Simulation summary

PET-OMAD-S (machine-learned potential) gives trigonal Nb2Ru4Mo3 (P-3m1) a V/N of 15.1 A^3/atom.
r²SCAN+rVV10 predicts that trigonal Mo4Se5Te3 (P3m1) has a V/N of 22.4 A^3/atom.
MACE-MPA-0 (machine-learned potential) predicts that orthorhombic Sn3C2Ge (Imm2) has a V/N of 20.0 A^3/atom.
hybrid DFT (HSE06) predicts that tetragonal Cu2AlBS4 (I-4) has a V/N of 16.4 A^3/atom.
DFT (r2SCAN) gives tetragonal Li2TlAlSe4 (I-4) (-1% biaxial strain in the (001) plane) a V/N of 25.0 A^3/atom.
hybrid DFT (HSE06) gives tetragonal Ta2Co (I4/mcm) (-2% biaxial strain in the (001) plane) a V/N of 14.8 A^3/atom. As measured, unstrained Ta2Co (I4/mcm) has a volume of 15.49 Å³/atom (diffraction).
HSE12 predicts that tetragonal Pt2CoAl (P4/mmm) has a V/N of 14.0 A^3/atom.
hybrid DFT (HSE06) predicts that monoclinic In2AlGaN3P (Cm) has a V/N of 15.2 A^3/atom.
hybrid DFT (HSE06) predicts that Cs6AgAuO2 (P-6m2) has a V/N of 42.1 A^3/atom.
MACE-MPA-0 (machine-learned potential) gives hexagonal TaNiAl (P-6m2) a V/N of 14.4 A^3/atom.
HISS gives YAu2Si2 (I4/mmm) a V/N of 18.2 A^3/atom.
rVV10 predicts that VCr3B2 (Fmm2) has a V/N of 9.7 A^3/atom.
DFT (r2SCAN) predicts that rhombohedral InGaAl2O6 (R-3) (-1% uniaxial strain along [0001]) has a V/N of 10.4 A^3/atom.
SOGGA gives rhombohedral Ti6ZrMoC4 (R3m) a V/N of 13.2 A^3/atom.
MACE-MPA-0 (machine-learned potential) predicts that rhombohedral NbV2C2 (R-3m) has a V/N of 11.1 A^3/atom.
r²SCAN+D3(BJ)-ATM gives tetragonal Ga2Se5 (I4/m) a V/N of 24.5 A^3/atom.
LAK predicts that Pd2Ga3 (P-3m1) has a V/N of 17.2 A^3/atom.
SCAN+rVV10 predicts that tetragonal BaAuAgGe2 (I-4m2) has a V/N of 22.1 A^3/atom.
DFT (r2SCAN) gives trigonal Al8N5P3 (P3m1) a V/N of 13.7 A^3/atom.
DFT (r2SCAN) predicts that hexagonal Li2AgAs (P63/mmc) has a V/N of 17.0 A^3/atom.
hybrid DFT (HSE06) gives tetragonal CdZnGe2Bi4 (I-4) a V/N of 33.2 A^3/atom.
AM05 predicts that trigonal Pd3Mg2In (P-3m1) has a V/N of 16.3 A^3/atom.
MACE-MPA-0 (machine-learned potential) predicts that tetragonal Rh4Co (I4/m) has a V/N of 13.7 A^3/atom.
GFN1-xTB (tight binding) gives orthorhombic Ga2AlBP4 (Amm2) (-1.5% uniaxial strain along [010]) a V/N of 19.5 A^3/atom.
PET-OMat-S (machine-learned potential) predicts that tetragonal Ti5S4 (I4/m) has a V/N of 16.6 A^3/atom.
EAM (force field) gives tetragonal Ti2Co (I4/mcm) (remark: doubtful: it relaxed to a cell whose proportions differ from the given one's by over 8%) a V/N of 15.6 A^3/atom. In experiments on Ti2Co (Fd-3m), the volume is 12.70 Å³/atom (diffraction).
rVV10 predicts that hexagonal ZrS2 (P63mc) has a V/N of 23.4 A^3/atom.
DFT-PBEsol predicts that trigonal In2Ga2AsP3 (P3m1) has a V/N of 23.3 A^3/atom.
hybrid DFT (HSE06) predicts that hexagonal ZrPd3Si2 (P6/mmm) has a V/N of 15.9 A^3/atom.
hybrid DFT (HSE06) gives hexagonal CsCl (P63/mmc) a V/N of 43.6 A^3/atom. When CsCl (Pm-3m) is measured, the volume is 35.04 Å³/atom (diffraction).
DFT (r2SCAN) predicts that rhombohedral AlNiF6 (R-3) (remark: doubtful: two programs disagree under PBEsol) has a V/N of 10.9 A^3/atom.
mBEEF predicts that tetragonal AgInTe2 (P-4m2) has a V/N of 33.9 A^3/atom. In experiments on AgInTe2 (I-42d), the volume is 33.02 Å³/atom (diffraction).